Calculated properties

## HfCoNiSi2(100) slab in I-4m2, no. 119, thickness t = 7.4 Å
GGA-PBE results
DOS within ~0.2 eV of EF: 0.751 states/eV per atom

## Fe(001) slab in Fm-3m, no. 225, thickness t = 13.6 Å
DFT-LDA results
remark: doubtful
calculated energy band gap: 0.00 eV
lab value: bulk Fe (Im-3m): band gap 0 eV (a metal, no gap)

## In2Al5GaO12 in P1, no. 1
MACE-MPA-0+D3(BJ) (machine-learned potential) results
formation energy from the elements: -2.68 eV atom⁻¹

## GdYSb2 in R-3m, no. 166
r2SCAN+D3(BJ) results
remark: doubtful: it includes the strain energy of another functional's geometry
formation energy from the elements: -1.39 eV atom⁻¹

## Zr2CSn MAX phase(11-20) slab, thickness t = 5.0 Å
r²SCAN results
remark: doubtful: it includes the strain energy of another functional's geometry
E_surf: 1.98 J/m2

## W2Mo3(100) slab in C2/m, no. 12, thickness t = 12.9 Å
PET-OMAD-S (machine-learned potential) results
E_surf: 3.23 J/m2

## Cu3N in Pm-3m
r2SCAN+rVV10 results
calculated electronic gap between occupied and empty levels: 0.151 eV

## NaBi in P4/mmm, (101) surface, 16.9 Å film
SevenNet-l3i5 (machine-learned potential) results
E_surf: 0.21 J/m2

## Ge5Si(010) slab in Imm2, no. 44, 6.0 Å thick hydrogen-passivated film
HSE06@PBE results
ionization potential: 5.05 eV

## Sb4SSe3Te2 in Cm, no. 8, two-dimensional crystal, 2-layer-thick film
r2SCAN+D3(BJ) results
remark: doubtful
ionization potential: 5.75 eV

## AuAlSe2 in Pmn21, no. 31, two-dimensional crystal, 1 layer thick
PBE+D3 results
remark: doubtful
ionization potential: 5.24 eV

## SnSi2Ge2 in Cm, no. 8
DFT-LDA results
remark: doubtful: the gap is so narrow that the bands may be inverted
reciprocal of the direction-averaged inverse hole effective mass: 0.093 m₀

## SnGeTe2(110) slab in P4/mmm, no. 123, thickness t = 12.2 Å
r²SCAN results
ionization potential: 4.14 eV

## ScAlN2 in P3m1, no. 156
optB88-vdW results
volume: 12.6 Å³/atom

## MoSi4C5 in P3m1, no. 156, neutral C vacancy (site 5 of 5), periodic cell with 40 atoms
GGA-PBEsol results
remark: doubtful: the average over energy may be far from the value at the Fermi level itself, and can even change the other way
DOS within ~0.4 eV of EF: 0.262 states/eV per atom

## ZrTe2 in P-3m1, sheet, 4 layers
PBE+D3(BJ) results
average nearest-neighbor distance ⟨dNN⟩: 2.889 Å
separation of the outermost nuclei along the surface normal: 23.39 Å
mean interlayer d-spacing: 6.575 Å